DFT results

Q: What does HSE06 give for trigonal ZnHfN$_{2}$ (P3m1, No. 156) (at 5 GPa)?
A: The calculated min. direct gap is 3.986 eV.

Task: estimate the r2SCAN+D3(BJ)-ATM result for cubic AlNbO$_{4}$ (F$\bar{4}$3m, No. 216) (at 8 GPa).
Answer: calculated min. direct gap 5.706 eV

Q: What does HSE06 give for monoclinic Y$_{2}$BiSbSe$_{6}$ (Pm, No. 6)?
A: The calculated min. direct gap is 1.356 eV.

Q: What does MN12-SX give for orthorhombic B$_{2}$PAs (Pmc2$_{1}$, No. 26) (-1.2% biaxial strain in the (001) plane)?
A: The calculated min. direct gap is 1.724 eV.

Q: What does r2SCAN give for RbNaNb2O6 (Pm) (remark: doubtful: the cell's symmetry or starting geometry may have kept it from a lower structure)?
A: The calculated min. direct gap is 2.556 eV.

Task: estimate the HSE06 result for Ba2SrO3 (P-3m1).
Answer: calculated min. direct gap 3.735 eV

Q: What does M08-HX give for monoclinic Sn$_{2}$OBr$_{2}$ (C2/m, No. 12)?
A: The calculated min. direct gap is 5.244 eV.

Q: What does HSE06 give for trigonal FrLi$_{3}$S$_{2}$ (P$\bar{3}$m1, No. 164)?
A: The calculated min. direct gap is 3.725 eV.

Q: What does r2SCAN give for zinc-blende AlN (-0.75% uniaxial strain along [111])?
A: The calculated min. direct gap is 4.895 eV.
Experimentally, AlN (F-43m) has a smallest direct gap of 5.93 eV (film, spectroscopic ellipsometry).

Task: estimate the HSE06 result for tetragonal TiSiC$_{2}$ (P$\bar{4}$m2, No. 115) (+1% uniaxial strain along [001]).
Answer: calculated min. direct gap 0.994 eV

Q: What does PBEsol give for TiSi2C3 (P3m1) (+0.5% biaxial strain in the (10-10) plane)?
A: The calculated min. direct gap is 1.221 eV.

Q: What does HSE06 give for cadmoselite (CdSe)?
A: The calculated min. direct gap is 1.579 eV.
Experiment gives CdSe (P63mc) a band gap of 1.74 eV (hexagonal).

Q: What does DD-RSH-CAM give for ZnTe (P-3m1)?
A: The calculated min. direct gap is 2.002 eV.
Experimentally, ZnTe (F-43m) has a band gap of 2.26 eV (298 K).

Task: estimate the vdW-DF result for tetragonal LaAuO (P4/nmm, No. 129).
Answer: calculated min. direct gap 1.126 eV

Task: estimate the TASK result for orthorhombic Sr$_{4}$AlGa$_{3}$O$_{10}$ (Fmm2, No. 42).
Answer: calculated min. direct gap 3.613 eV

Task: estimate the HSE06 result for rhombohedral MgCd$_{2}$ZnTe$_{4}$ (R3m, No. 160).
Answer: calculated min. direct gap 1.733 eV

Q: What does HSE06 give for Sr2AsBr (R-3m)?
A: The calculated min. direct gap is 2.067 eV.

Task: estimate the r2SCAN+rVV10 result for orthorhombic Al$_{4}$As$_{3}$Sb (Pmm2, No. 25) (+1% biaxial strain in the (001) plane, other dimensions held).
Answer: calculated min. direct gap 1.170 eV

Task: estimate the HSE06 result for monoclinic LaY$_{3}$Pd$_{4}$O$_{10}$ (Pm, No. 6) (+2.4% biaxial strain in the (001) plane, other dimensions held).
Answer: calculated min. direct gap 2.801 eV

Task: estimate the M08-SO result for rhombohedral Bi$_{2}$S$_{2}$Se (R3m, No. 160).
Answer: calculated min. direct gap 2.828 eV

Q: What does GW (G0W0@r2SCAN) give for monoclinic Ag$_{2}$Na$_{3}$H$_{5}$ (C2/m, No. 12)?
A: The calculated min. direct gap is 2.990 eV.

Task: estimate the HISS result for InGaAl3Sb5 (R3m).
Answer: calculated min. direct gap 1.043 eV

Q: What does B1WC give for monoclinic InGaAlAs$_{3}$ (Cm, No. 8)?
A: The calculated min. direct gap is 1.340 eV.

Task: estimate the PBEsol result for tetragonal Mg$_{4}$SSe$_{2}$Te (P$\bar{4}$m2, No. 115).
Answer: calculated min. direct gap 2.048 eV